DFT results

Calculations on Pt₅Sc₃ [P-62m, no. 189] with r2SCAN meta-GGA yield a heat of formation of -1.2 eV per atom.
Calculations on Ag8CuHg4Ge3O16 [P1] with r2SCAN meta-GGA yield a heat of formation of -0.6 eV per atom.
With r2SCANh, we obtain for GaGeSe [R-3m, no. 166] a heat of formation of -0.5 eV per atom.
With r2SCAN meta-GGA, we obtain for Ni6Si2B [P-62m] a heat of formation of -0.5 eV per atom.
With r2SCAN meta-GGA, we obtain for Mo₃N₂ [C2/m, no. 12] a heat of formation of -0.4 eV per atom.
Calculations on MnO₆SnTe [P321, no. 150] with HSE06 hybrid DFT yield a heat of formation of -1.5 eV per atom.
Calculations on NbO₆SbTi [P-1, no. 2] with r2SCAN+U yield a heat of formation of -2.7 eV per atom.
Calculations on Al₃S₂Se₂ [C2/m, no. 12] with r2SCAN+rVV10 yield a heat of formation of -0.9 eV per atom.
Calculations on F₄O₂TeTl₂ [C2/m, no. 12] with r2SCAN+rVV10 yield a heat of formation of -1.8 eV per atom.
Calculations on BiAsS3 [Pna21] with r2SCAN meta-GGA yield a heat of formation of -0.3 eV per atom.
With rev-vdW-DF2, we obtain for β-indium sesquiselenide [R-3m, no. 166] a heat of formation of -0.5 eV per atom. In experiments on In2Se3 (R3m), the formation enthalpy is -275.8 kJ/mol (recommended value from an assessment of experiments).
With r2SCAN meta-GGA, we obtain for inverse trirutile O₆V₂W a heat of formation of -2.5 eV per atom.